Calculated properties

Fe3Co2Mn (space group P-3m1), +1% biaxial strain in the (10-10) plane; PBEsol; net magnetic moment μ 2.1 μB per atom
cubic TiGeSi4N8 (space group No. 216); PBEsol; ν_VRH 0.242; aggregate compressional wave velocity V_P 10.50 km s⁻¹; shear sound speed (polycrystalline) 6.124 km s⁻¹; θ_D from elastic constants 972.7 K
δ′-dititanium nitride, -0.5% biaxial strain in the (100) plane; PBEsol; mean atomic volume 12 Å³/atom [experiment: unstrained Ti2N (I41/amd): volume 12.58 Å³/atom (diffraction)]
gamma′-tetrairon nitride; revTPSS; net magnetic moment μ 2.0 μB per atom [experiment: saturation moment per atom 1.8 μB (γ', 0 K)]
tetragonal SrPbTi2O6 (space group No. 121); PBEsol (remark: without LO-TO splitting); highest Γ-point phonon frequency 804 cm^-1
Li4CuAsF3 (space group P6/mmm), +3.6% shear strain between [0001] and [11-20]; PBEsol; electronic DOS in a window of about ±0.2 eV centered on the Fermi energy 0.448 states/eV per atom; energy relative to the unstrained structure 0.142 meV/atom; shear stress 0.104 GPa
orthorhombic NbSi4C4Sn (space group No. 44); MACE-MPA-0 (machine-learned potential); mean atomic volume 14 Å³/atom
hexagonal GaAlN2 (space group No. 187); PBE; hole effective mass m_h* harmonically averaged over directions 0.416 m0